Computed values

tetragonal potassium niobate, -2.25% [110] uniaxial strain; r2SCAN+D3(BJ)-ATM (remark: doubtful); hole effective mass mh* harmonically averaged over directions 1.478 m_0
Fe2BiAsO6 (R3), +2% (0001) biaxial strain; PBEsol (remark: doubtful); total energy per atom referenced to zero strain 7.417 meV atom⁻¹
tetragonal Ba2CoSi2O7, NSP calculation; PBEsol; cell length a 8.362 angstrom; cell parameter along the c axis 5.188 angstrom; D_calc 4.593 g cm⁻³; average nearest-neighbour interatomic distance 1.817 angstrom [experiment: Ba2CoSi2O7 (P-421m): a = 8.171, c = 5.337 Å (293 K, diffraction)]
Ba2SnTiO6 (P4/mmm), under biaxial strain of -3% in the (001) plane, other dimensions fixed; TPSS; hole effective mass mh* harmonically averaged over directions 1.317 m_0
La2PdNiGa4 (Amm2), -1% [010] uniaxial strain; PBEsol; DOS near EF (about ±0.2 eV) 0.663 states/eV per atom; total energy per atom referenced to zero strain 0.838 meV atom⁻¹; axial stress under uniaxial loading (tensile positive) -1.331 GPa
Cu2Co3Ni3 (P-4m2); PBE; E_form 0.11 eV atom⁻¹
CoNi2B3 (Cmcm); PET-OMat-S (machine-learned potential); bulk modulus K 270 GPa
V5C2N3 (R-3m), lattice fixed to that of Nb5C2N3; PBEsol; magnetization M 0.35 Bohr magnetons per atom
Ir2N (P63/mmc); rVV10; DOS near EF (about ±0.2 eV) 0.943 states/eV per atom
MoMnO4 (Cmmm); PBEsol; DOS near EF (about ±0.2 eV) 0.525 states/eV per atom; degree of spin polarisation around EF -39.00 %; maximum local spin moment 2.355 μ_B
PbSrHfNbO6 (F-43m); WC; DOS near EF (about ±0.2 eV) 0.333 states/eV per atom
Ni2Ti2N3F3 (R3), under biaxial strain of +2% in the (0001) plane, other dimensions fixed; PBE (remark: doubtful); conduction-band effective mass 1.54 m_0
WReO6 (P4/mmm), -3.6% (001) biaxial strain; PBEsol; average volume per atom 12.7 Å³/atom
β-silicon carbide; LDA; average volume per atom 10.2 Å³/atom [experiment: volume 10.35 Å³/atom (diffraction)]
beta-yttrium disilicate (C2/m); PBEsol; d_min(Si–first shell) 1.631 angstrom; first-shell Si bond distance (max.) 1.642 angstrom
rutile zinc fluoride (P42/mnm); PBEsol; bulk modulus K 113 GPa [experiment: bulk modulus 105.2 GPa (adiabatic)]
Ga3B3N5As (P3m1); PBE+D3(BJ) (remark: doubtful); DOS near EF (about ±0.4 eV) 0.113 states/eV per atom
Ge2ZrTiO6 (Pmm2), at 6 GPa; PBEsol; calculated direct band gap 2.011 eV
wurtzite cadmium telluride; optB88-vdW; average volume per atom 36.6 Å³/atom [experiment: CdTe (F-43m): volume 34.01 Å³/atom (diffraction)]
In4TeSeS2, sheet, +2% uniaxial strain in its plane, at right angles to a shortest lattice vector, other dimensions held; r²SCAN; calculated energy gap 1.70 eV
In2PtBi2 (C2/c); PBE; E_form -0.19 eV atom⁻¹
PtSSe, 2D slab; PW91 (remark: doubtful); valence band maximum below the vacuum level 6.08 eV
Sn2SeTe (P4/mmm); PBEsol (remark: without LO-TO splitting); ω_max(Γ) 95 cm^-1
SnSi3C4 (Amm2), +4.5% [001] uniaxial strain, lateral dimensions fixed; PBE; average nearest-neighbour interatomic distance 1.952 angstrom; d_min(Si–first shell) 1.877 angstrom; first-shell Si bond distance (max.) 2.041 angstrom